First-principles data

GGA-PBEsol predicts that a neutral Mg self-interstitial (Mg_i) in Mg3MoO6 (space group R-3) (40-atom cell, from the pure elements) has a formation energy E_f of -0.42 eV.
HSE predicts that a neutral O vacancy (V_O) (4-fold site) in Ca2IrO4 (space group Cmmm) (28-atom cell, from the pure elements) (remark: doubtful: it includes the strain energy of another functional's geometry) has a formation energy E_f of 3.36 eV.
SOGGA gives Te on the I site (Te_I) in RaBiO2I (space group Cmcm) (1 in 8) (remark: doubtful: differences from other cells or methods may come from unequal k-meshes, smearings or other settings) a largest on-site spin moment of 0.373 Bohr magnetons.
GGA-PBEsol predicts that the Hf5CN4(001) surface (space group I4/mmm) (11.3 Å film) has a WF of 2.19 eV.
MS0 gives a neutral Ra vacancy (V_Ra) in RaSrBr4 (space group R-3m) (24-atom cell) a M_tot per cell of 1.995 Bohr magnetons and a largest on-site spin moment of 0.256 Bohr magnetons.
HSE gives the GeHfO3(11-20) surface (space group R3m) (11.5 Å film) a mean nearest-neighbour (NN) spacing of 1.895 Å, a separation of the film's two opposite outermost atomic planes of 13.03 Å and a minimum atomic pair distance r_min of 1.790 Å.
r2SCAN+D3(BJ)-ATM predicts that IrPdPtAgO6 (space group R3) has a cell volume per atom of 11.6 Å3/atom.
r²SCAN predicts that Hg on the In site (Hg_In) (site 2 of 2) in Y3InO6 (space group R-3) (1 in 4) has a M_tot per cell of 1 Bohr magnetons and a largest on-site spin moment of 0.179 Bohr magnetons.
HSE gives Ga2SiSe (space group I-42d) an E_form of -0.31 eV atom⁻¹.
GGA-PBEsol predicts that the (110) surface of WCrFeAl (space group F-43m) (4.1 Å film) has a WF of 4.77 eV.
MACE-MPA-0 (machine-learned potential) gives a neutral P vacancy (V_P) in BaAg6P2 (space group P4/mmm) (36-atom cell, from the pure elements) a formation energy E_f of 0.88 eV.
PBEsol+D3(BJ) predicts that SrInGaS4 (space group I222) has a cell volume per atom of 23.1 Å3/atom.
HSE predicts that the MnFeCoNi(11-20) surface (space group P3m1) (4.9 Å film) (remark: doubtful) has a WF of 3.90 eV.
r²SCAN predicts that the CoPd4Al5(110) surface (space group P4/mmm) (4.2 Å film) (remark: doubtful) has a WF of 4.84 eV.
r2SCAN+rVV10 predicts that marcasite-type nickel diselenide has an E_form of -0.28 eV atom⁻¹. In the lab, NiSe2 (Pa-3) shows a formation enthalpy of -109 kJ/mol (give or take 0.044, at 298 K).
GGA-PBEsol gives a neutral Te antisite on the As site (Te_As) in Sc8As3Te4S (space group R-3m) (32-atom cell) a N(E) within ~0.4 eV of EF of 0.462 states/eV per atom.